First-principles data

Crystal; Symmetry; Case; Functional; Remark; Result; measured
RaS2; C2/c, no. 15; -1.6% biaxial strain parallel to (001); hybrid DFT (HSE06); -; "lattice constant a 9.347 Å; lattice constant b 4.831 Å; lattice constant c 9.437 Å; density 5.104 g/cm³; mean distance to the nearest neighbour 2.484 Å; shortest distance from S to its first shell of neighbours 2.105 Å"; -
SnAgF6; P-1, no. 2; -; DFT (r2SCAN); doubtful: two programs disagree under PBEsol; "lattice constant a 5.162 Å; lattice constant b 5.167 Å"; a = 5.204, b = 5.253, c = 5.632 Å (powder, on the paper's own axes)
chalcopyrite AgAlSe2; I-42d; -; DFT (r2SCAN); -; "lattice constant a 6.003 Å; lattice constant c 10.93 Å; density 4.938 g/cm³; mean distance to the nearest neighbour 2.464 Å; shortest distance from Se to its first shell of neighbours 2.397 Å; longest distance from Se to its first shell of neighbours 2.664 Å"; a = 5.968, c = 10.77 Å (chalcopyrite, 298 K), density 5.07 g/cm³ (chalcopyrite, X-ray)
Ga4InP2As3; R3m, no. 160; -; hybrid DFT (HSE06); -; "lattice constant a 4.018 Å; lattice constant c 49.28 Å; density 4.920 g/cm³; mean distance to the nearest neighbour 2.423 Å; shortest distance from As to its first shell of neighbours 2.458 Å; longest distance from As to its first shell of neighbours 2.636 Å"; -
cadmoselite (CdSe); -; -1.5% biaxial strain parallel to (11-20); DFT (r2SCAN); -; "lattice constant a 4.314 Å; lattice constant c 6.978 Å; density 5.562 g/cm³; mean distance to the nearest neighbour 2.643 Å; shortest distance from Se to its first shell of neighbours 2.643 Å; longest distance from Se to its first shell of neighbours 2.651 Å"; "unstrained CdSe (hexagonal, P63mc): density 5684 kg/m³ (single crystal, 298 K); unstrained CdSe (wurtzite, P63mc): a = 4.3, c = 7.01 Å (300 K)"
Sr2GeO4; P21/m, no. 11; 4 GPa; DFT (r2SCAN); -; "lattice constant a 5.608 Å; lattice constant b 5.673 Å; lattice constant c 6.927 Å; density 5.000 g/cm³; mean distance to the nearest neighbour 1.949 Å; shortest distance from O to its first shell of neighbours 1.745 Å"; -
BaZnO2; R-3m; at 2 GPa; DFT-PBEsol; -; "lattice constant a 4.001 Å; lattice constant c 18.11 Å; density 4.655 g/cm³; mean distance to the nearest neighbour 1.967 Å; shortest distance from O to its first shell of neighbours 1.743 Å; longest distance from O to its first shell of neighbours 1.743 Å"; -
In5P4Sb; I-4m2, no. 119; -1% biaxial strain parallel to (001); DFT (r2SCAN); -; "lattice constant a 4.228 Å; lattice constant c 30.45 Å; density 5.001 g/cm³; mean distance to the nearest neighbour 2.588 Å; shortest distance from Sb to its first shell of neighbours 2.763 Å; longest distance from Sb to its first shell of neighbours 2.763 Å"; -